We ran hybrid DFT (HSE06) on silver gallate (space group Pna2₁, #33) and found that its theoretical Eg (direct) is 1.94 eV and its theoretical band gap including spin-orbit coupling is 1.78 eV. When AgGaO2 (Pna21) is measured, the band gap is 2.2 eV (powder). When wurtzstannite CZGeS is calculated with hybrid DFT (HSE06), the theoretical Eg (direct) is 1.80 eV and the theoretical band gap including spin-orbit coupling is 1.80 eV. Experiment gives it a smallest direct gap of 2.38 eV (300 K, electrolyte electroreflectance) and a band gap of 2.14 eV (wurtz-stannite, indirect, E parallel to b, extrapolated to 0 K, polarised optical absorption). We ran hybrid DFT (HSE06) on Ce₂Nd₂O₇ (space group Fd3̄m, #227) (remark: 4f levels left out) and found that its theoretical Eg (direct) is 3.85 eV. We ran hybrid DFT (HSE06) on pyroxene SrCoGe₂O₆ and found that its theoretical Eg (direct) is 3.60 eV, its theoretical density is 5.09 g/cm3 and its energy relative to competing phases is 0 meV/atom.